Calculated properties

| Crystal | Symmetry | System | Theory | Remark | Result | experiment |
|---|---|---|---|---|---|---|
| PdRuGe | P63/mmc | - | HISS | - | calculated bandgap 0.00 eV | - |
| silicon monophosphide | P$\bar{3}$m1, #164 | +1% biaxial strain in (0001), no Poisson relaxation | r²SCAN50 | - | calculated bandgap 3.12 eV | unstrained SiP (Cmc21): band gap 1.71 eV |
| Mg2C | Fm-3m | +3% biaxial strain in the (001) plane, other dimensions held | vdW-DF3-opt1 | without LO-TO splitting | maximum zone-center phonon frequency (no LO-TO splitting) 380 cm-1 | - |
| Co2 Sc1 Zr1 | Cmmm, #65 | - | DFT-PBEsol | - | electronic density of states near the Fermi level (within about 0.4 eV) 0.761 states/eV per atom; spin polarization P close to the Fermi level 5.79 %; largest normal-mode wavenumber at the simulation cell's Brillouin-zone center 283.5 cm-1; highest spin moment of any atom 0.644 μ_B | - |
| trilithium niobate | I$\bar{4}$2m, #121 | - | DFT-r2SCAN | without LO-TO splitting | maximum zone-center phonon frequency (no LO-TO splitting) 815 cm-1 | - |
| Ga1 Ge1 P1 | P3m1, #156 | - | PET-MAD-S 1.6 (machine-learned potential) | - | bulk modulus K 72 GPa | - |
| monoclinic HfO2 | P21/c | -1.2% uniaxial strain along [100] | DFT-HSE06 | - | calculated direct band gap 5.785 eV | unstrained HfO2 (monoclinic, P21/c): smallest direct gap 5.61 eV (powder, 300 K, diffuse reflectance) |
| Cs1 Fr3 H4 Pt2 | Amm2, #38 | (100)-plane biaxial strain: -1.5% | DFT-HSE06 | without LO-TO splitting | maximum zone-center phonon frequency (no LO-TO splitting) 1971 cm-1 | - |
| Ba2In2O5 | Ima2 | -1% biaxial strain in the (001) plane | DFT-HSE06 | - | calculated bandgap 2.26 eV | Ba2In2O5 (Ima2): optical gap 2.94 eV (at an unstated temperature, by diffuse reflectance spectroscopy, on a polycrystal) |
| Cu2 Mg1 Sc1 | Fm$\bar{3}$m, #225 | (111)-plane biaxial strain: -1% | DFT-PBEsol | - | min. optical phonon freq. at Γ (imag. as negative) 96.25 cm-1 | - |
| As1 Ga1 S3 Se1 | P1, #1 | - | DFT-PBEsol | - | static dielectric constant ε$_{0}$ 11.3 | - |
| Cr5 Pb1 | Cmmm, #65 | - | MACE-MPA-0 (machine-learned potential) | - | G$_{H}$ 60.36 GPa; modulus of elasticity (Hill average) 156.2 GPa; Poisson's ratio ν$_{H}$ in the Hill approximation 0.294; isotropic aggregate V$_{P}$ 4.734 km s⁻¹; shear sound speed (polycrystalline) 2.558 km s⁻¹; θ$_{D}$ from the mean sound velocity 352.5 K | - |
| W3Fe | Fm-3m | - | SevenNet-l3i5 (machine-learned potential) | not the ground state | G$_{H}$ 63.22 GPa; modulus of elasticity (Hill average) 175.1 GPa; stiffness matrix element C11 291.8 GPa; stiffness matrix element C12 235.2 GPa; stiffness matrix element C44 107.4 GPa; Poisson's ratio ν$_{H}$ in the Hill approximation 0.385 | - |
| Cd1 Ge1 Se4 Zn1 | I$\bar{4}$, #82 | +2.4% [100] uniaxial strain | TASK | - | calculated bandgap 1.98 eV | - |
| N1 Sc1 Sn1 Zr1 | P6$_{3}$mc, #186 | same cell size and shape as ScTiSnN | DFT-HSE06 | - | electronic density of states near the Fermi level (within about 0.2 eV) 0.276 states/eV per atom | - |
| As1 N6 Sb1 | R3, #146 | - | r²SCAN-L | doubtful | average electron effective mass 0.96 m0 | - |